Simulation summary

SiGe$_3$O$_8$ (Immm) by GGA-PBEsol → mean electron mass 0.28 electron masses
magnesium zinc oxide Mg$_3$ZnO$_4$ (Cm) by GGA-PBEsol → density 3.543 g/cm³, mean distance to the nearest neighbour 1.970 Å, lattice constant a 11.66 Å, lattice constant b 3.283 Å, lattice constant c 5.663 Å, β of the conventional cell 119.0 °
cadmium telluride (CdTe) by GGA-PBE → volume 35.9 Å³ per atom [experimental value: volume 34.01 Å³/atom (diffraction)]
dibarium nitride (Ba$_2$N) (R$\bar{3}$m), under biaxial strain of +3% in the (0001) plane, other dimensions fixed by SevenNet-l3i5 (machine-learned potential) → energy relative to the unstrained cell 11.25 meV/atom, mean in-plane stress, positive in tension 1.579 GPa
magnesium germanium arsenide (MgGeAs$_2$) (R$\bar{3}$m) by r²SCAN → energy of formation -0.11 eV per atom
zinc selenide (ZnSe) by GGA-PBE → bulk modulus 57 GPa [experimental value: bulk modulus 62 GPa (zincblende, ultrasonic)]
lithium copper germanide LiCu$_2$Ge (Fm$\bar{3}$m) by GGA-PBEsol → bulk modulus 105 GPa
vanadium niobium nitride VNbN$_2$ (P$\bar{6}$m2) by PET-OMat-S (machine-learned potential) → energy of formation -1.12 eV per atom
Li-Mg compound LiMg (P$\bar{6}$m2) by GGA-PBEsol → density 1.238 g/cm³, mean distance to the nearest neighbour 3.093 Å, lattice constant a 3.096 Å, lattice constant c 5.047 Å, mean distance from the Mg site to its 12 nearest neighbours 3.094 Å
Ti-Ta-W compound TiTaW$_2$ (P4mm) by MACE-MPA-0 (machine-learned potential) → shear modulus (Hill average) 73.81 GPa, Young's modulus (Hill average) 195.7 GPa, elastic constant C11 359.6 GPa, elastic constant C12 143.2 GPa, elastic constant C13 122.2 GPa, elastic constant C33 233.5 GPa
potassium zinc arsenide KZnAs (P$\bar{6}$m2) by GGA-PBEsol → calculated smallest direct gap 0.408 eV
Ti-Rh-Co-Al compound TiRhCoAl (P4mm) by GGA-PBEsol → lowest optical phonon at the zone centre (negative if imaginary) 163.0 cm⁻¹
B32 GaLi, (001) in-plane biaxial strain of -2% by GGA-PBEsol (remark: doubtful) → volume 14.3 Å³ per atom [experimental value: unstrained GaLi (Fd-3m): volume 14.54 Å³/atom (diffraction)]
NiAs-type scandium monotelluride (P6$_3$/mmc) by r²SCAN → resistivity at 300 K 44.5 μΩ cm
copper (Cu), under biaxial strain of -2.4% in the (001) plane, other dimensions fixed by WC → resistivity times mean free path, ρλ (in the basal plane) 6.316 10⁻¹⁶ Ω m², resistivity times mean free path, ρλ (along c) 6.243 10⁻¹⁶ Ω m²
VGeSi (I4mm), on the lattice of WGeSi by GGA-PBEsol → mean distance to the nearest neighbour 2.607 Å, mean distance from the V site to its 10 nearest neighbours 2.654 Å